Computed values

We ran DFT-r2SCAN on Ni4CoCe [Cmmm, #65] and found that its magnetic moment is 0.37 μB/atom.
When Bi2PbMg5 [R-3m, #166] is calculated with PET-OMAD, Reuss's bound at 300 K (on a structure that the potential relaxed and DFT didn't), the Reuss-averaged bulk modulus BR at room temperature (ML potential) is 35 GPa.
We ran DFT-r2SCAN on AgMgNaC4 [R3m, #160] and found that its formation enthalpy is 0.43 eV atom⁻¹.
We ran DFT-HSE06 on orthorhombic AlAgO2 and found that its calculated bandgap energy is 2.39 eV. In the lab, it shows an optical gap of 2.95 eV (at an unstated temperature, on a powder).
When CoMn2H7 [Imm2, #44] is calculated with DFT-r2SCAN, the atomic volume is 7.8 Å^3/atom.
When BiAcBa2O6 [Pc, #7] is calculated with DFT-HSE06, the calculated bandgap energy is 3.60 eV.
When Ni2ZnO4 [I41/amd, #141] is calculated with r2SCAN+U (remark: the magnetic order is undecided), the largest atom-resolved magnetic moment is 0.99 μB, the saturation magnetization is 0.34 T and the energy advantage of parallel spin alignment over the best alternative arrangement is 2 meV per magnetic atom.
When VNa3O4 [Pmn21, #31] is calculated with DFT-r2SCAN, the average binding energy of interstitial Li is 0.45 eV atom⁻¹, the relative volume change on filling with lithium is -8.3 %, the average Li intercalation voltage is 0.45 V, the lithium atoms accommodated per host formula unit is 1 and the energy above competing phases after full Li insertion is 27 meV atom⁻¹.
When Pd3Ti3SiP2 [P-62m, #189] is calculated with DFT-r2SCAN, the shear elastic modulus is 87 GPa and the modulus of elasticity is 225 GPa.
When Pb2InNbO6 [R3] is calculated with DFT-HSE06, the calculated bandgap energy is 3.89 eV.
We ran r2SCAN+U+rVV10 on MnCuTl2Cl6 [Cmmm, #65] and found that its calculated bandgap energy is 0.00 eV.
When W4UC4 [I4/m, #87] is calculated with DFT-PBE, the atomic volume is 12.3 Å^3/atom.
When CsPb2ReO6 [P21/m] is calculated with DFT-r2SCAN, the formation enthalpy is -1.68 eV atom⁻¹.
We ran DFT-r2SCAN on PdK2C2 [P63/mmc, #194] and found that its D_calc is 2.93 g cm⁻³, its E_hull (compound itself excluded from the hull) is 47 meV atom⁻¹ and its cohesive energy per atom is 4.22 eV atom⁻¹.
We ran DFT-r2SCAN on RhNiFe6 [P4/mmm, #123] and found that its magnetic moment is 2.36 μB/atom.
We ran r2SCAN+D4 on GaAsO3 [R3m, #160] and found that its formation enthalpy is -1.63 eV atom⁻¹.
We ran r2SCAN+U on CrBe2F7 [R-3, #148] and found that its largest atom-resolved magnetic moment is 2.42 μB, its saturation magnetization is 0.27 T and its energy advantage of parallel spin alignment over the best alternative arrangement is 0.0 meV per magnetic atom.
We ran r2SCAN+U on VO [R3m] and found that its calculated Eg^dir is 2.35 eV.
When CaRhAl4Si2 [P4/mmm] is calculated with DFT-r2SCAN, the magnetic moment is 0.00 μB/atom.
We ran an optimally tuned hybrid (PBE-based) on H6O10CaS2 [P-1, #2] and found that its calculated difference between the minimum direct gap and the fundamental gap with the optimally tuned hybrid functional is 0.00 eV, its optimally tuned αSR is 43.2 % and its quadratic spread of the Wannier function used to tune the functional is 2.78 Å².
We ran DFT-HSE06 on AlMgAsSe [P3m1, #156] and found that its atomic volume is 22.2 Å^3/atom.
We ran DFT-HSE06 on CsMo2FeAs3 [P21/m] and found that its calculated bandgap energy is 0.00 eV.
We ran phonons alone in r2SCAN, at 300 K on Nb5Si3 [I4/mcm] and found that its electron mean free path λ at room temperature (r2SCAN) is 7.5 nm.
When NaLuF4 [P4/mmm] is calculated with DFT-r2SCAN, the atomic volume is 12.6 Å^3/atom.